Simulation summary

PET-OMat-S (machine-learned potential) run on Ga4NP2Sb (P3m1) finished: volume = 20.5 Å³/atom
SevenNet-l3i5 (machine-learned potential) run on rutile vanadium dioxide, at 10 GPa finished: volume = 9.9 Å³/atom; vs observed: VO2 (P42/mnm) at ambient pressure: volume 9.77 Å³/atom (diffraction)
WC run on NaCa2AsO (P4/mmm) finished: volume = 19.2 Å³/atom
optB88-vdW run on ZrPd6Sb (P4/mmm) finished: volume = 16.5 Å³/atom
r2SCAN+SOC run on Cs2ThPbSeS3 (Pm) finished: volume = 33.2 Å³/atom
PBEsol run on BeCu2Br4 (I-42m) finished: volume = 22.9 Å³/atom
vdW-DF-cx run on Al3P2Bi (P-4m2) finished: volume = 24.4 Å³/atom
HSE06 run on HfZr2ScGa4Sb4 (Imm2) finished: volume = 21.7 Å³/atom